Task: estimate the r²SCAN result for SnCdTl2Se4 [I-42m].
Answer: c lattice constant 6.935 Å
Measurements on it find a = 8.049, c = 6.857 Å (polycrystal, powder X-ray diffraction).

Task: estimate the vdW-DF2 result for Cs-I.
Answer: volume per atom 107.5 Å³ per atom
As measured, it has a volume of 110.45 Å³/atom (5 K, diffraction).